Calculated properties

Compound & Symmetry & System & Functional & Remark & Result & experiment \\
\hline
trigonal Mg2ZnO3 & P-3m1 & uniaxial [0001] strain of +2% & LDA & - & atomic volume 9 Å³ per atom & - \\
monoclinic Ti4GeSi7 & C2 & [010] axis strained by -3.6%, remaining dimensions unchanged & PET-MAD-S 1.6 (machine-learned potential) & - & strain-induced change in total energy 16.33 meV atom⁻¹; uniaxial normal stress (compression negative) -10.94 GPa & - \\
monoclinic Ta3VO10 & Pm & - & PBEsol & doubtful & shortest V–X distance (X in the first shell) 1.606 angstrom & - \\
NaScF4 & Cmmm & at 1 GPa & PBEsol & - & atomic volume 14 Å³ per atom & NaScF4 (P31) at ambient pressure: volume 12.50 Å³/atom (293 K, diffraction) \\